{"formula": "ordered Bi2Se1.5Te1.5", "sg": "Cm", "xc": "rVV10", "a [angstrom]": 7.545, "cell parameter along the b axis [angstrom]": 4.355, "c lattice constant [angstrom]": 20.21}
{"formula": "WMoSSe3", "sg": "P3m1", "case": "under -2% of biaxial strain in the (0001) plane", "xc": "PBE+D3(BJ)", "a [angstrom]": 3.180, "c lattice constant [angstrom]": 12.68}
{"formula": "HfTiSe2Te2", "sg": "P2/m", "xc": "PBE+D3(BJ)", "a [angstrom]": 6.310, "cell parameter along the b axis [angstrom]": 3.663, "c lattice constant [angstrom]": 6.417, "crystallographic density Dx [g/cm^3]": 7.165, "mean nearest-neighbor separation [angstrom]": 2.658, "β angle of the conventional unit cell [degrees]": 92.18}
{"formula": "InCr3O4Cl4", "case": "nanosheet", "xc": "PBE", "a [angstrom]": 3.910, "cell parameter along the b axis [angstrom]": 6.653, "mean nearest-neighbor separation [angstrom]": 2.142, "vertical distance between the top and bottom atoms [angstrom]": 5.278, "mean Cr–neighbor distance (4 nearest neighbors) [angstrom]": 2.023}
{"formula": "K2Ag2SiGeO6", "sg": "C2", "case": "Hg substituting for Ag (site 2 of 2), 1 in 6", "xc": "PBEsol", "a [angstrom]": 6.247, "cell parameter along the b axis [angstrom]": 11.13, "c lattice constant [angstrom]": 5.197, "doped-site bond distance d_avg, averaged over the 2 nearest neighbours [angstrom]": 2.277, "volumetric strain based on volume per atom [%]": 1.752}
{"formula": "InGaO3", "sg": "R32", "case": "H substitutional on O (2-fold site), dopant: H, 16.7%", "xc": "PBE", "a [angstrom]": 5.397, "c lattice constant [angstrom]": 14.35, "doped-site bond distance d_avg, averaged over the 2 nearest neighbours [angstrom]": 1.885, "volumetric strain based on volume per atom [%]": 5.915}
{"formula": "AgTaS3", "sg": "Cmcm", "xc": "r2SCAN", "a [angstrom]": 3.387, "cell parameter along the b axis [angstrom]": 14.14, "c lattice constant [angstrom]": 7.781, "crystallographic density Dx [g/cm^3]": 6.864, "mean nearest-neighbor separation [angstrom]": 2.493, "shortest interatomic distance [angstrom]": 2.436, "experiment": "a = 3.376, b = 14.061, c = 7.749 Å (diffraction, on the paper's own axes); AgTaS3 (phase not stated): density = 6.82 g/cm³ (orthorhombic, layered)"}
{"formula": "PbS", "sg": "I4/mmm", "case": "Cl substitutional on S, doped at 1 in 16, biaxially strained by -0.5% in the (001) plane", "xc": "PBE", "a [angstrom]": 4.228, "c lattice constant [angstrom]": 6.040, "doped-site bond distance d_avg, averaged over the 6 nearest neighbours [angstrom]": 3.121, "volumetric strain based on volume per atom [%]": 0.397}